Within DFT (PBE), a free-standing 2D crystal of SnGeSe2 (+3.2% in-plane uniaxial strain perpendicular to the shortest lattice vector, other dimensions fixed) is found to have a calculated band gap of 1.17 eV.
Within GW (G0W0 from PBE), IF3 (Cmc21, #36) is found to have a calculated band gap of 4.85 eV.
AlScN2 (R-3m, #166) was studied in GW (G0W0 from PBE), where its calculated band gap equals 1.93 eV.
Measurements on In0.5Ga0.5N (alloy, wurtzite, P63mc) find a band gap of 1.75 eV (film, 295 K, optical absorption). Within WC, GaInN2 (Pmc21, #26) (+1.5% strain applied along the [010] axis) is found to have a calculated band gap of 0.41 eV.
Ti2SnPb3O9 (Pmm2, #25) (+3.6% (010) biaxial strain) was studied in DFT (PBE), where its calculated band gap equals 1.89 eV.
MoW2O9 (P4/mmm, #123) was studied in r2SCAN meta-GGA, where its calculated band gap equals 0.18 eV.
As measured, unstrained Al2O3 (θ, C2/m) has a band gap of 7.4 eV. θ-Al2O3 (C2/m, #12) (+1% strain applied along the [001] axis) was studied in DFT (PBEsol), where its calculated band gap equals 4.48 eV.
A sheet of HfS2 was studied in HSE06 hybrid DFT, where its calculated band gap equals 2.14 eV.